Simulation summary

GePbTeZr in P4/nmm, tetragonal was studied in r2SCAN, where its elastic shear modulus equals 18 GPa and its Young's modulus of elasticity equals 44 GPa. SiTeTh in I4/mmm, tetragonal was studied in r2SCAN, where its elastic shear modulus equals 44.1 GPa and its Young's modulus of elasticity equals 111 GPa. Ruddlesden–Popper O₇Sr₃V₂ was studied in PBE, where its elastic shear modulus equals 83.9 GPa and its Young's modulus of elasticity equals 211 GPa. CaCl2 in P-3m1 was studied in r2SCAN+rVV10, where its elastic shear modulus equals 9.9 GPa and its Young's modulus of elasticity equals 24.9 GPa. Within r2SCAN, NaMnP (sodium manganese phosphide) in P4/nmm, tetragonal is found to have an elastic shear modulus of 33 GPa and a Young's modulus of elasticity of 81 GPa. Within r2SCAN, orthorhombic chromium(III) vanadate in Cmcm, orthorhombic is found to have an elastic shear modulus of 63 GPa and a Young's modulus of elasticity of 160 GPa. Na2Bi2Sc3F17 in P-1 (no spin) was studied in r2SCAN+rVV10, where its elastic shear modulus equals 19.7 GPa and its Young's modulus of elasticity equals 49.4 GPa. Within r2SCAN, the Ti-Tc-Zn compound Ti₂TcZn in Fm3̄m, cubic is found to have an elastic shear modulus of 57 GPa and a Young's modulus of elasticity of 154 GPa. the Eu-Pt-Cd compound EuPt₂Cd₂ in I4/mmm, tetragonal was studied in r2SCAN, where its elastic shear modulus equals 22 GPa and its Young's modulus of elasticity equals 60 GPa. Within r2SCAN, TaVW2B6 in Amm2 is found to have an elastic shear modulus of 223 GPa and a Young's modulus of elasticity of 546 GPa. Within PBE, TaRhSi (tantalum rhodium silicide) in Pnma, orthorhombic is found to have an elastic shear modulus of 119 GPa and a Young's modulus of elasticity of 306 GPa. Nb2CoB2H in P4/mbm (no spin) was studied in r2SCAN, where its elastic shear modulus equals 143 GPa and its Young's modulus of elasticity equals 365 GPa. Zr₇Zn₂Te₂ (zirconium zinc telluride) in C2/m, monoclinic was studied in r2SCAN, where its elastic shear modulus equals 49 GPa and its Young's modulus of elasticity equals 127 GPa. Within r2SCAN+rVV10, lithium tellurate (Li₂TeO₄) in Cmmm, orthorhombic is found to have an elastic shear modulus of 36.2 GPa and a Young's modulus of elasticity of 91.7 GPa. B₂OTi₂Zr in Cmmm, orthorhombic was studied in PBE, where its elastic shear modulus equals 136 GPa and its Young's modulus of elasticity equals 337 GPa. C54 Al₂Ru was studied in r2SCAN, where its elastic shear modulus equals 115 GPa and its Young's modulus of elasticity equals 286 GPa. RbCdScF₆ (rubidium cadmium scandium fluoride) in F4̄3m, cubic was studied in r2SCAN, where its elastic shear modulus equals 31 GPa and its Young's modulus of elasticity equals 82 GPa. Within r2SCAN, Y2Au5In in R-3m is found to have an elastic shear modulus of 14 GPa and a Young's modulus of elasticity of 39 GPa. Within r2SCAN+rVV10, RbTlTe (rubidium thallium telluride) in P31m, trigonal is found to have an elastic shear modulus of 6 GPa and a Young's modulus of elasticity of 15 GPa. In experiments on CSTi2 (P63/mmc), the shear modulus is 125 GPa (hexagonal 211 MAX phase, ceramic, 300 K, ultrasonic echo-pulse) and the Young's modulus is 316 GPa (polycrystal). Within PBE, H-phase CSTi₂ is found to have an elastic shear modulus of 133 GPa and a Young's modulus of elasticity of 321 GPa. Na₃BiMg₂O₆ (sodium bismuth magnesium oxide) in C2/m, monoclinic was studied in r2SCAN, where its elastic shear modulus equals 70.8 GPa and its Young's modulus of elasticity equals 171 GPa. Within r2SCAN, the Pt-Cu-Zn compound PtCuZn in I4mm, tetragonal is found to have an elastic shear modulus of 58 GPa and a Young's modulus of elasticity of 157 GPa. Within r2SCAN+rVV10, PbPtF₆ (lead platinum fluoride) in R3̄, rhombohedral is found to have an elastic shear modulus of 31 GPa and a Young's modulus of elasticity of 79 GPa. Within r2SCAN, gamma′-AlCo₃ is found to have an elastic shear modulus of 54 GPa and a Young's modulus of elasticity of 144 GPa.